Simulation summary

Q: What does PBEsol give for Ag5Cu in P4/mmm?
A: The lowest optical phonon at the zone centre (negative if imaginary) is 62.40 cm⁻¹.

Task: estimate the Hartree-Fock result for AgSnGaF6 in P3.
Answer: calculated band gap 12.11 eV

Task: estimate the PBEsol result for Cu2ZnSnO4 in P1.
Answer: mean electron mass 0.50 m_e

In the lab, unstrained SrCuSeF (P4/nmm) shows a volume of 18.25 Å³/atom (diffraction).
Q: What does CHGNet 0.3.0 (machine-learned potential) give for SrCuSeF in P4/nmm (-1.5% biaxial strain in the (001) plane)?
A: The volume is 18.6 Å³/atom.

Q: What does HSE06+D3 give for C6H6TlIO2 in P-1 (same cell size and shape as C6H6AlIO2)?
A: The mean distance to the nearest neighbour is 1.224 Å and the mean distance from the Tl site to its 2 nearest neighbours is 2.068 Å.

Q: What does HSE06 give for Ga3VO7 in R3m?
A: The energy of formation is -2.12 eV/atom.

Task: estimate the PBEsol result for Pd7AuIn4 in P-6m2 (on the lattice of Ni7AuIn4).
Answer: density of states within about 0.4 eV of the Fermi level 0.317 states/eV per atom

Task: estimate the HSE06 result for Sr2Ag2PtO2Se2 in I4/mmm.
Answer: energy of formation -1.26 eV/atom